Simulation summary

With vdW-DF3-opt1, we obtain for BaCd2 in Imma a DOS within ~0.4 eV of EF of 0.798 states/eV per atom.
Calculations on L21 TiCo₂Al with OFR2 yield a DOS within ~0.4 eV of EF of 0.398 states/eV per atom, a DOS spin polarization near EF of 84.03 % and a max. atomic spin moment ms of 0.646 μ_B. Experiment gives it an ordered moment of 0.35 μB (for Co).
With vdW-DF-C09, we obtain for a Pd-for-Ni substitution in In1 Ni4 Zr1 in No. 216 (1 in 16) a DOS within ~0.4 eV of EF of 0.839 states/eV per atom.
Calculations on N2 S1 Sc4 Sn1 in No. 187 with HSE yield a DOS within ~0.4 eV of EF of 0.284 states/eV per atom.
Calculations on a Ni-for-Pd substitution in Ag2 Pd1 Y3 in No. 123 (1 in 4) with GGA-PBEsol yield a DOS within ~0.4 eV of EF of 0.771 states/eV per atom.
With HSE, we obtain for a Ta-for-Zr substitution in L12 ZrAl₃ (1 in 8) a DOS within ~0.4 eV of EF of 0.386 states/eV per atom.
With r²SCAN, we obtain for a neutral Pt vacancy in PtNiPb2O6 in R3 (40-atom cell) (remark: not the ground state) a DOS within ~0.4 eV of EF of 0.264 states/eV per atom, a DOS spin polarization near EF of -0.80 %, a M_tot per cell of 8.175 μ_B and a max. atomic spin moment ms of 1.661 μ_B.
Calculations on Au substituting for Zn in Ti3WZn2 in P4/mmm (1 in 8) with DFT-LDA yield a DOS within ~0.4 eV of EF of 0.920 states/eV per atom.